First-principles data

When the (11-20) trigonal ordered Ga0.5Al0.5N surface in P3m1 (4.7 Å slab) is calculated with DFT (PBEsol), the ionisation energy is 5.5 eV. When the (11-20) rhombohedral ordered Mg0.5Zn0.5Te surface in R3m (8.8 Å slab) is calculated with PBEsol+D3, the ionisation energy is 5.5 eV. When a free-standing 2D crystal of trigonal ordered In0.5Ga0.5Se in P3m1 (2 ML) is calculated with rev-vdW-DF2 (remark: doubtful), the ionisation energy is 5.9 eV. When the (100) monoclinic Zn6SeTe5 surface in C2 (19.1 Å slab) is calculated with DFT (PBEsol), the ionisation energy is 5.2 eV. When a free-standing 2D crystal of α-germanium selenide in Pnma (3 ML) is calculated with rev-vdW-DF2, the ionisation energy is 4.7 eV. Experimentally, GeSe (orthorhombic layered, Pnma) has an ionisation energy of 5.48 eV (XPS). We ran HSE06 hybrid DFT on the (11-20) trigonal PbZnSSe surface in P3m1 (5.9 Å slab) (remark: doubtful: the cells may differ in a second way, such as a distortion that only some of them made, so their differences needn't come from the stated change) and found that its ionisation energy is 5.7 eV. When a free-standing 2D crystal of monoclinic BiSbSe2Te in C2/m (2 ML) is calculated with PBE0@PBE, the ionisation energy is 5.7 eV. When the (11-20) trigonal ordered Cd0.5Zn0.5Se0.5Te0.5 surface in P3m1 (6.4 Å slab) is calculated with DFT (PBE), the ionisation energy is 5.6 eV. When the (001) surface of BiS2 in C2/m (13.2 Å film) is calculated with WC, the ionisation energy is 4.9 eV. When the (100) orthorhombic Mn2HgS3 surface in Imm2 (8.1 Å slab) is calculated with revPBE, the ionisation energy is 4.4 eV. We ran DFT (PBEsol) on a free-standing 2D crystal of monoclinic ordered W0.5Mo0.5STe in Cm (1 ML) (remark: doubtful) and found that its ionisation energy is 4.4 eV. We ran rVV10 on a sheet of 1T-Sc2CCl2 in P-3m1 (3 layers) and found that its ionisation energy is 6.1 eV. When the (11-20) rhombohedral InBP2 surface in R3m (7.4 Å slab) is calculated with rSCAN, the ionisation energy is 5.2 eV. We ran vdW-DF2 on the (11-20) rhombohedral ordered In0.5Ga0.5Sb0.5As0.5 surface in R3m (6.5 Å slab) and found that its ionisation energy is 4.8 eV. When the (100) surface of SnGeO4 in P-421m (4.6 Å film) is calculated with r2SCAN meta-GGA, the ionisation energy is 8.8 eV. When a free-standing 2D crystal of BiSbI6 is calculated with DFT (PBE), the ionisation energy is 6.3 eV. We ran DFT (PBEsol) on the (10-10) wurtzite aluminum nitride surface in P6_3mc (16.2 Å slab) and found that its ionisation energy is 5.7 eV. Experiment gives AlN (P63mc) an ionisation energy of 9.5 eV (air-exposed epitaxial film, unchanged after sputter and anneal, synchrotron ARUPS). When the (11-20) trigonal AlBN2 surface in P3m1 (7.1 Å slab) is calculated with DFT-LDA, the ionisation energy is 5.3 eV. When the (101) tetragonal Zn2GeS4 surface in I-42m (9.3 Å slab) is calculated with HSE06@PBE, the ionisation energy is 7.0 eV. When a free-standing 2D crystal of monoclinic aluminum monoselenide in C2/m (4 ML) is calculated with rev-vdW-DF2, the ionisation energy is 5.1 eV. When the (100) monoclinic InAlO3 surface in C2/m (18.9 Å slab) is calculated with DFT (PBE), the ionisation energy is 6.6 eV. When a sheet of InAlGaSe2S is calculated with PBE+D3(BJ) (remark: doubtful), the ionisation energy is 5.8 eV. When the (010) surface of KHS in P21/m (12.2 Å film) is calculated with DFT (PBEsol), the ionisation energy is 4.9 eV. When a free-standing 2D crystal of molysite (ferric chloride) (2 ML) is calculated with rVV10 (remark: not the ground state), the ionisation energy is 7.3 eV. When the (110) BC8 germanium surface (7.3 Å film with H-terminated surfaces) is calculated with DFT-LDA, the ionisation energy is 4.6 eV. We ran DFT (PBEsol) on the (11-20) trigonal ordered In0.5Ga0.5Sb surface in P3m1 (4.5 Å slab) and found that its ionisation energy is 5.1 eV. When the (11-20) rhombohedral ordered Mg0.5Zn0.5O surface in R3m (8.1 Å slab) is calculated with DFT (PBEsol), the ionisation energy is 5.5 eV. We ran DFT (PBE) on a free-standing 2D crystal of ZrV2O6H2 and found that its ionisation energy is 7.8 eV. When a (11-20) film of MgCdS2 (about 8 Å thick ({110} on the underlying cubic axes), with Se for the outermost S) is calculated with r2SCAN meta-GGA, the ionisation energy is 6.3 eV. We ran DFT (PBEsol) on the (010) orthorhombic ordered Ge0.5Si0.5O2 surface in Cmmm (6.1 Å slab) and found that its ionisation energy is 8.0 eV. We ran r2SCAN meta-GGA on the (100) monoclinic YSc5N6 surface in C2/m (20.6 Å slab) and found that its ionisation energy is 4.0 eV. When the (11-20) rhombohedral ordered Cd0.5Zn0.5O surface in R3m (3.4 Å slab) is calculated with r2SCAN meta-GGA, the ionisation energy is 5.6 eV.